First-principles data

K4GaTaCl12 [R-3m] (on the lattice of K4InTaCl12) was studied in DFT (PBEsol), where its avg. NN distance rNN equals 2.534 angstrom and its average Ga-site bond length (6 nearest neighbors) equals 2.383 angstrom.
MgHfO3 [P4mm] was studied in WC, where its calculated band-gap energy equals 2.03 eV.
TaC [P63/mmc] was studied in r2SCAN meta-GGA, where its compression modulus equals 268 GPa. In experiments on TaC (rock salt, Fm-3m), the bulk modulus is 283 GPa (single crystal, from measured single-crystal elastic constants).
SnSi2O6 [C2/c] was studied in PET-OMAD-S (machine-learned potential), where its mean atomic volume equals 12.2 Å³/atom.
ordered In0.5Al0.5P [P3m1] was studied in GW (G0W0@PBE), where its calculated band-gap energy equals 2.13 eV. As measured, In0.5Al0.5P (zincblende random alloy, F-43m) has a smallest direct gap of 2.6 eV (film, low-temperature optical absorption).
Within DFT (PBEsol), GeSi2N4 [P21/m] (+2% uniaxial strain along [010]) is found to have a unit-cell parameter a of 7.709 angstrom, a cell parameter along the b axis of 3.024 angstrom, a lattice constant c of 7.739 angstrom, a ρ_calc of 3.912 g cm⁻³, an avg. NN distance rNN of 1.753 angstrom and a min. Ge–1NN distance of 1.829 angstrom.
ordered In0.8Ga0.2P0.4Sb0.6 [R3m] was studied in PBE+D3(BJ) (remark: without LO-TO splitting), where its maximum zone-center phonon frequency (no LO-TO splitting) equals 331 cm⁻¹.
Within DFT (PBEsol), BaSrIrO4 [I4mm] (-1% biaxial strain in the (001) plane) is found to have a calculated band-gap energy of 0.00 eV.
Within DFT (PBE), Eu2HgBi [Fm-3m] is found to have a mean Fermi velocity ⟨vF⟩ of 3.120 10⁵ m/s and a largest atomic spin magnetic moment of 6.690 Bohr magnetons.
SiSbAsO7 [P63] (+2.4% biaxial strain in the (11-20) plane) was studied in r2SCAN+D4, where its hole effective mass mh* harmonically averaged over directions equals 2.994 mₑ.
Within PBE+D3(BJ), ordered SnS1.4Se0.6 [P3m1] (P3m1 order with 20% unlike pairs) is found to have a ρ_calc of 5.009 g cm⁻³, an avg. NN distance rNN of 2.615 angstrom, a unit-cell parameter a of 3.715 angstrom and a lattice constant c of 29.25 angstrom.
Within DFT (PBE), YScIn2N4 [I4/mmm] (+3% shear strain between [001] and [100]) (remark: doubtful) is found to have a mean density of states in a window of roughly ±0.2 eV centred on EF of 0.011 states/eV per atom.
ordered InTe0.5Se0.25S0.25 [P3m1] was studied in HSE06@PBE, where its calculated lowest direct bandgap equals 0.501 eV.
ordered In0.2Ga0.8P0.2Sb0.8 [R3m] was studied in DFT (PBEsol), where its heat of formation equals -0.09 eV per atom.
ordered Cd0.5Mg0.5S0.5Se0.5 [P3m1] (at 4 GPa) was studied in DFT (PBEsol), where its calculated lowest direct bandgap equals 1.531 eV.
Within r2SCAN meta-GGA, W3SO12 [Pmmm] (remark: doubtful: it includes the strain energy of another functional's geometry) is found to have a heat of formation of -1.66 eV per atom.
Within DFT-LDA, Al2B4N3P3 [Cm] (-2% biaxial strain in the (001) plane) is found to have a calculated band-gap energy of 0.00 eV.
Within PET-MAD-S 1.6 (machine-learned potential), Zr2Mo2C3Si [P63mc] (-2% uniaxial strain along [0001]) is found to have a mean atomic volume of 12.8 Å³/atom.
Within DFT (PBEsol), a sheet of NiCl2 is found to have a largest atomic spin magnetic moment of 1.446 Bohr magnetons.
Within RPBE, Ta2ZnSi [Pmmm] (on the lattice of Ta2ZnGe) (remark: doubtful) is found to have a mean Fermi velocity ⟨vF⟩ of 5.357 10⁵ m/s.
Within SevenNet-l3i5 (machine-learned potential), LiCoF4 [P21/c] (-1% uniaxial strain along [010]) is found to have a strain-induced change in total energy of 0.106 meV per atom and a uniaxial stress (+ tensile, − compressive) of -0.298 GPa.
Mn2HgSn [Pmmm] (+4.5% biaxial strain in the (100) plane, other dimensions held) was studied in DFT (PBE), where its avg. NN distance rNN equals 2.977 angstrom, its min. Sn–1NN distance equals 2.974 angstrom and its longest Sn bond length in the first coordination shell equals 3.202 angstrom.
Within PBE+U, Sr3SmV2O9 [P63/mmc] is found to have a mean atomic volume of 14.3 Å³/atom.
Within DFT (PBEsol), GeSiCSn [P3m1] (-3% biaxial strain in the (0001) plane, other dimensions held) is found to have a mean density of states in a window of roughly ±0.2 eV centred on EF of 0.094 states/eV per atom, a strain-induced change in total energy of 28.24 meV per atom and an average in-plane stress (σxx + σyy)/2 (tensile > 0) of -8.616 GPa.